Computed values

Crystal	Symmetry	Case	expt.	Method	Remark	Result
Heusler TiCo2Ge	-	+2% biaxial strain in the (110) plane	-	PET-OMat-S (machine-learned potential)	-	wavenumber of the lowest-lying optical phonon at the Brillouin zone centre (negative if imaginary) 178.3 cm⁻¹
TiNi3	Pm-3m	on the lattice of TiIr3	-	DFT (PBEsol)	doubtful: the average over energy may be far from the value at the Fermi level itself, and can even change the other way	DOS within ~0.2 eV of EF 1.005 states/eV per atom; average Fermi velocity 1.181 10⁵ m/s
orthorhombic Ca3ZnO4	#65	-2.4% uniaxial strain along [001]	-	r²SCAN+D3(BJ)-ATM	without LO-TO splitting	highest phonon wavenumber at q = 0 (without LO–TO splitting) 541 cm⁻¹
orthorhombic TiRh5	#65	-	-	DFT (PBEsol)	without LO-TO splitting	highest phonon wavenumber at q = 0 (without LO–TO splitting) 261 cm⁻¹
hexagonal ScNiGe	#186	-	-	SG4	-	V/N 15.2 Å³/atom
BeGa2Te3Se	P1	-	-	DFT (PBEsol)	-	V/N 26.3 Å³/atom
cubic K2MgZnF6	#225	-	-	DFT (PBEsol)	-	Hill shear modulus 40.85 GPa; aggregate Young's modulus Y (VRH) 104.1 GPa; ω_max(Γ) of the simulation cell 517.2 cm⁻¹; excess enthalpy over a mechanical mixture of Pm-3m KZnF3 and Pm-3m KMgF3 1.546 meV per atom; Hill-averaged Poisson ratio 0.274; vL (polycrystal) 6.031 km/s
CdGa4Bi4Te	R3m	+1.5% biaxial strain in the (11-20) plane	-	DFT (r2SCAN)	without LO-TO splitting	highest phonon wavenumber at q = 0 (without LO–TO splitting) 185 cm⁻¹
trigonal ZrTi2Pt3Si3	#156	+2% biaxial strain in the (0001) plane, other dimensions held	-	DFT (r2SCAN)	-	strain energy 16.98 meV per atom; half-trace of the in-plane stress tensor (compression negative) 7.393 GPa
rhombohedral Ag3TaS3Te	#160	-	-	BEEF-vdW	-	V/N 30.6 Å³/atom
ScIn2AlN4	R-3m	+3.6% biaxial strain in the (0001) plane, other dimensions held	-	DFT-LDA	-	calculated smallest direct gap 1.579 eV
monoclinic C4SiGe5	#8	-	-	hybrid DFT (HSE06)	-	DOS within ~0.2 eV of EF 0.066 states/eV per atom
cubic BAs	-	+0.8% uniaxial strain along [110]	unstrained BAs (zincblende, F-43m): band gap 1.82 eV	hybrid DFT (HSE06)	-	calculated band-gap energy 1.77 eV
tetragonal CaWO4	-	-	highest zone-centre phonon 911 cm⁻¹ (room-temperature Raman scattering)	DFT (r2SCAN)	without LO-TO splitting	highest phonon wavenumber at q = 0 (without LO–TO splitting) 922 cm⁻¹
Mn3Mo	Immm	-2.4% biaxial strain in the (001) plane, other dimensions held	-	DFT (PBEsol)	-	magnetic moment 0.72 Bohr magnetons per atom
wurtz-stannite MgCu2SiSe4	-	+1.2% uniaxial strain along [010]	unstrained MgCu2SiSe4 (Pmn21): volume 21.98 Å³/atom (293 K, diffraction)	MACE-MPA-0 (machine-learned potential)	-	V/N 22.7 Å³/atom
α-quartz SiO2	-	-	-	DFT (r2SCAN)	-	wavenumber of the lowest-lying optical phonon at the Brillouin zone centre (negative if imaginary) 129.3 cm⁻¹
ScRhAu2	P4/mmm	-	-	DFT (PBEsol)	without LO-TO splitting	highest phonon wavenumber at q = 0 (without LO–TO splitting) 230 cm⁻¹
triclinic Hg2Zn3CdSe6	#1	-	-	hybrid DFT (HSE06)	-	average nearest-neighbor distance around Cd (CN = 4) 2.640 Å
Al5P2As2Sb	Imm2	at 4 GPa	-	DFT (PBEsol)	-	wavenumber of the lowest-lying optical phonon at the Brillouin zone centre (negative if imaginary) 50.94 cm⁻¹; lattice thermal conductivity (κxx + κyy + κzz)/3 at 300 K 19.70 W/m·K; isotopically pure lattice thermal conductivity κ_pure at 300 K, averaged over x, y and z 19.81 W/m·K
trigonal LaYCu2Se4	#164	-	-	DFT (PBEsol)	-	V/N 30.4 Å³/atom
orthorhombic LaScNiCu	#38	on the lattice of LaYNiCu	-	DFT (r2SCAN)	-	calculated band-gap energy 0.00 eV
orthorhombic KRb3Cl4F4	#38	+1.8% shear strain between [001] and [100]	-	hybrid DFT (HSE06)	-	wavenumber of the lowest-lying optical phonon at the Brillouin zone centre (negative if imaginary) 48.12 cm⁻¹
tetragonal AgAlSnS4	#82	-	-	MACE-MPA-0 (machine-learned potential)	-	V/N 24.7 Å³/atom
tetragonal Na2MoF5	#123	-	-	DFT (r2SCAN)	not the ground state; doubtful	direction-averaged hole mass mh (harmonic mean) 2.502 m₀
Ba2SrGa2	P-3m1	-	-	hybrid DFT (HSE06)	-	DOS within ~0.2 eV of EF 0.469 states/eV per atom; Hill shear modulus 9.30 GPa; aggregate Young's modulus Y (VRH) 23.69 GPa; C11 30.15 GPa; C12 16.17 GPa; C13 9.09 GPa
YCdSi	P-62m	-	-	DFT (PBEsol)	-	V/N 20.7 Å³/atom
tetragonal TiRhPtIn	#119	-	-	DFT (r2SCAN)	-	density ρ 12.06 g/cm³; average nearest-neighbour interatomic distance 2.782 Å; a 4.113 Å; unit-cell edge length c 7.495 Å; average Ti-site bond length (12 nearest neighbors) 2.824 Å
tetragonal Au2AgPd2Sn	#115	-	-	DFT (PBEsol)	doubtful: the cell is unstable against strain in DFT	C11 105.0 GPa; C12 144.5 GPa; C13 100.7 GPa; C33 169.8 GPa; C44 42.87 GPa
Sc2S2Te	Immm	+4.5% biaxial strain in the (100) plane, other dimensions held	-	DFT (PBEsol)	doubtful	mean electronic dielectric constant ε∞ 10.05; isotropically averaged refractive index n(λ → ∞) 3.170
cubic TaMo2	#227	-	-	DFT (PBEsol)	-	DOS within ~0.2 eV of EF 1.061 states/eV per atom; Hill shear modulus 56.02 GPa; aggregate Young's modulus Y (VRH) 156.4 GPa; C11 305.1 GPa; C12 223.4 GPa; C44 69.19 GPa
orthorhombic RbCN	#59	-	-	HSE06+BSE	-	binding energy Eb of the lowest-energy direct exciton 3.328 eV; lowest bright exciton energy 3.814 eV; real part of the complex refractive index at 589 nm with excitonic effects 1.538